Within HSE06, stannite Cu2HgGeS4 (space group I-42m) is found to have a volume of 20.2 Å³ per atom. Measurements on it find a volume of 19.84 Å³/atom (diffraction).

Within r2SCAN, Na1 O5 Ti1 V1 (space group No. 9) is found to have a volume of 12.4 Å³ per atom.

Ge1 O3 Sn1 (space group No. 162) was studied in r2SCAN, where its mean electron effective mass equals 0.64 electron masses.

ordered Cs0.5K0.5Sn (space group No. 15) was studied in r²SCAN+rVV10, where its formation energy equals -0.39 eV per atom.

H5 Ru1 Sr2 (space group No. 107) was studied in r2SCAN, where its volume equals 13.7 Å³ per atom.

ordered Hg0.5Cd0.5P2 (space group No. 7) was studied in a fit to the RPA's screening (on r²SCAN's bands), where its inverse range of the screening equals 1.22 Å⁻¹.

Ag7 Rb1 S4 (space group No. 85) was studied in r2SCAN, where its net magnetic moment equals 0.00 μB per atom.

Cu1 Mg1 P5 Sn3 (space group No. 5) was studied in r²SCAN+rVV10, where its formation energy equals -0.22 eV per atom.

Ba1 Ga2 H2 (space group No. 164) was studied in r²SCAN+rVV10, where its volume equals 17.2 Å³ per atom. Experiment gives it a volume of 17.40 Å³/atom (diffraction).

Within r2SCAN, ordered Rb0.5K0.5Te (space group No. 194) is found to have an electronic permittivity by r2SCAN of 4.21.

Li4PdH4 (space group I4/mmm) was studied in PBEsol, where its resistivity at 300 K of a square wire 8 nm wide equals 38.5 μΩ cm.

Within r2SCAN, PrTiN2 (space group Pmmn) is found to have a density of 6.58 g/cm³, an energy above competing phases of 43 meV/atom and a states at Fermi level of 0.37 per eV per atom.

Within r2SCAN, Bi2 Mg1 Pb1 Te5 (space group No. 156) is found to have a net magnetic moment of 0.00 μB per atom.

Within r2SCAN, Ti5Si3C (space group P63/mcm) is found to have a volume of 13.8 Å³ per atom.

2Ha-TaSe2 was studied in r2SCAN, where its width of the clear window above the lowest plasmon equals 0.32 eV, its width of the hyperbolic range of photon energy equals 0.23 eV, its chroma C* equals 9, its lightness L* equals 60, its redness a* equals -2 and its yellowness b* equals -8.

Within r²SCAN+rVV10, Cr2SeSCl2 (space group Pmm2) (remark: the magnetic order is undecided) is found to have a net magnetic moment of 1.00 μB per atom.